* c-zirconium(IV) nitride, +1% equibiaxial strain in (110): HSE06 volume 11 Å³/atom; vs experiment: unstrained Zr3N4 (I-43d): volume = 10.94 Å³/atom (diffraction)
* BaCaN$_{12}$ (Pm): PET-OMat-S (machine-learned potential) volume 15 Å³/atom
* MgSn$_2$ZnSe$_4$ (P-42m): PET-OMat-S (machine-learned potential) volume 32 Å³/atom
* Hf4Nb4InSn (Cmmm): PBEsol volume 20 Å³/atom
* silver aluminum telluride (P3m1): PBEsol volume 26 Å³/atom; vs experiment: AgAlTe2 (I-42d): volume = 29.31 Å³/atom (diffraction)
* In$_4$TeSe$_2$S (Pm): LDA volume 29 Å³/atom
* Tl$_3$NbO$_4$ (Imm2), external pressure of 2 GPa: MACE-MPA-0 (machine-learned potential) volume 22 Å³/atom
* PdCu$_3$ (I4/mmm): r2SCAN+rVV10 volume 12 Å³/atom; vs experiment: PdCu3 (P4/mmm): volume = 12.50 Å³/atom (diffraction)
* CdZn$_3$SeTe$_3$ (R3m), external pressure of 4 GPa: WC volume 27 Å³/atom
* LaSc$_2$In$_3$ (P4/mmm): r2SCAN volume 25 Å³/atom
* GeNb$_2$SiSb$_2$ (P-4m2): optB86b-vdW volume 19 Å³/atom
* K$_3$NaW$_2$O$_8$ (P-3m1): PBEsol volume 17 Å³/atom; vs experiment: K3NaW2O8 (C2/c): volume = 17.39 Å³/atom (293 K, diffraction)
* Rb$_2$SeCl$_4$I$_2$ (I4/mmm): PBEsol volume 32 Å³/atom
* Mg$_2$Hg$_2$Zn$_3$Te$_7$ (R3m): PBEsol0+SOC volume 31 Å³/atom
* Ba4Pt (Pm-3m): SevenNet-0 (machine-learned potential) volume 53 Å³/atom
* HfTeHBr (R3m): HSE06+D3(BJ) volume 20 Å³/atom